Calculations on HfTaTi2Si4 (Pmmm) with PET-OMat-S (machine-learned potential) yield a volume of 15.8 Å³/atom.

Calculations on dolomite-type CaB2SnO6 ((10-10)-plane biaxial strain: -1%) with CHGNet 0.3.0 (machine-learned potential) yield a volume of 11.3 Å³/atom. In the lab, unstrained CaB2SnO6 (R-3) shows a volume of 10.96 Å³/atom (diffraction).